Computed values

We ran GGA-PBE on NbO8TiV2 [C2/m] and found that its computed energy band gap is 0.00 eV.
We ran r²SCAN on cubic calcium manganate and found that its net magnetic moment μ is 0.00 μB/atom.
We ran GGA-PBE on Ag2HgSr [Cmcm] (+3.6% [001] uniaxial strain, lateral dimensions fixed) and found that its computed energy band gap is 0.00 eV.
When Ba2O6ScTa [P4/mmm] is calculated with r²SCAN (remark: without LO-TO splitting), the maximum zone-center phonon frequency (no LO-TO splitting) is 754 cm^-1.
When cubic lead difluoride (under 2.5 GPa) is calculated with GLLB-SC, the computed minimum direct band gap is 7.261 eV. As measured, PbF2 (Fm-3m) at ambient pressure has a band gap of 5.84 eV (298 K, reflectance).
We ran PBE+U on CrCu2O4Zn [C2221] and found that its ΔE_f is -1.32 eV/atom.
We ran GGA-PBE on rhodium monosilicide (RhSi) [P21/c] (-1.5% biaxial strain parallel to (100)) and found that its longest center-to-vertex distance in the Si coordination polyhedron is 2.838 Å and its out-of-plane strain normal to (100) is 1.239 %.
When Si5Sn [I-4m2] is calculated with DFT-LDA (remark: doubtful: the gap is so narrow that the bands may be inverted), the reciprocal of the direction-averaged inverse hole effective mass is 0.193 mₑ.
When Ba2NbO6Ru [P4/mmm] (+1.5% biaxial strain parallel to (110)) is calculated with vdW-DF2, the near-Fermi-level density of states (DOS, window half-width ≈ 0.2 eV) is 0.293 states/eV per atom, the spin polarisation near the Fermi level is -41.70 %, the largest on-site spin moment is 0.827 μB, the strain-induced change in total energy is 5.343 meV atom⁻¹ and the mean biaxial stress (tension positive) is 3.787 GPa.
We ran rev-vdW-DF2 on As2Ge2Te5 [P-3m1] (+3% [11-20] uniaxial strain, lateral dimensions fixed) (remark: doubtful: the gap is so narrow that the bands may be inverted) and found that its electron band mass is 0.09 mₑ.
When AgIO4 [I-42m] is calculated with MACE-MPA-0+D3(BJ) (machine-learned potential), the minimum optical phonon frequency ω_min at the Γ point (imaginary modes negative) is 59.81 cm^-1.
We ran GGA-PBE on InGaAl2O6 [R3] and found that its electron band mass is 0.31 mₑ.
We ran GFN1-xTB (tight binding) on ordered AlP0.5As0.5 [R3m] (under 4 GPa) and found that its atomic volume is 20.4 Å^3/atom.
We ran SevenNet-l3i5 (machine-learned potential) on rock salt lead(II) selenide (remark: without LO-TO splitting) and found that its maximum zone-center phonon frequency (no LO-TO splitting) is 44 cm^-1. When it is measured, the zone-centre TO phonon is 44 cm⁻¹ (NaCl type, 77 K).
When a nanosheet of BiIInP is calculated with GGA-PBE (remark: doubtful), the electron affinity (EA) is 4.65 eV.
When Zr5C2P3 [R-3m] is calculated with LAK (remark: doubtful: it includes the strain energy of another functional's geometry), the ΔE_f is -1.16 eV/atom.
We ran GFN1-xTB (tight binding) on ordered W0.25Mo0.75S1.75Te0.25 [P3m1] (-2% biaxial strain parallel to (0001)) and found that its atomic volume is 17.1 Å^3/atom.
We ran GGA-PBE on Al3As2O12P [C2] (uniaxial strain ε = -0.8% along [001]) and found that its cell parameter a is 8.815 Å, its cell length b is 5.166 Å, its c-axis lattice parameter is 11.27 Å, its ρ_calc is 2.938 g/cc, its mean NN distance is 1.667 Å and its minimum first-shell distance around O is 1.537 Å.
We ran SCAN on a nanosheet of BiMnSbSe4 and found that its E_vac − E_VBM is 5.30 eV.
We ran revTPSS on CO8SiSn2 [Cmmm] and found that its computed energy band gap is 0.31 eV.
When MgZn3O4 [P3m1] (+0.8% biaxial strain in the (0001) plane) is calculated with r²SCAN, the atomic volume is 12.0 Å^3/atom.
When La2O6ScY [Amm2] is calculated with GW (G₀W₀@PBE), the computed energy band gap is 4.85 eV.
We ran GGA-PBE on Si [I-43m] (remark: without LO-TO splitting) and found that its maximum zone-center phonon frequency (no LO-TO splitting) is 512 cm^-1. Experimentally, Si (diamond, Fd-3m) has a highest zone-centre phonon of 15.56 THz (Raman spectroscopy).
When Cd2Se3Zn [I-4m2] is calculated with GGA-PBE, the ρ_calc is 5.281 g/cc, the mean NN distance is 2.593 Å, the cell parameter a is 4.259 Å, the c-axis lattice parameter is 18.28 Å and the ⟨d_NN⟩ (Se site, 4-fold coordination) is 2.620 Å.
We ran WC on chalcopyrite cadmium silicon diarsenide [I-42d] and found that its atomic volume is 23.7 Å^3/atom.
When body-centered cubic ruthenium metal is calculated with GGA-PBEsol, the near-Fermi-level density of states (DOS, window half-width ≈ 0.2 eV) is 1.872 states/eV per atom and the average Fermi velocity is 3.812 10⁵ m/s.
We ran MACE-MPA-0+D3(BJ) (machine-learned potential) on CdCl2-type nickel dichloride (-1.5% biaxial strain parallel to (0001)) and found that its minimum optical phonon frequency ω_min at the Γ point (imaginary modes negative) is 156.0 cm^-1.
We ran PBE+D3(BJ) on ordered Cd0.5Zn0.5SnO2 [I4mm] (remark: doubtful) and found that its reciprocal of the direction-averaged inverse hole effective mass is 0.986 mₑ.
When Bi2Y [Cmce] is calculated with revPBE, the near-Fermi-level density of states (DOS, window half-width ≈ 0.4 eV) is 0.396 states/eV per atom.
When GaN4Sc2Y [I4/mmm] is calculated with PET-OMat-S (machine-learned potential), the ΔE_f is -1.34 eV/atom.
We ran r²SCAN on SnGe2S3 [I4/mmm] (remark: doubtful: it includes the strain energy of another functional's geometry) and found that its ΔE_f is -0.21 eV/atom.
We ran rSCAN on Hf5Si3 [P63/mcm] and found that its near-Fermi-level density of states (DOS, window half-width ≈ 0.4 eV) is 0.437 states/eV per atom.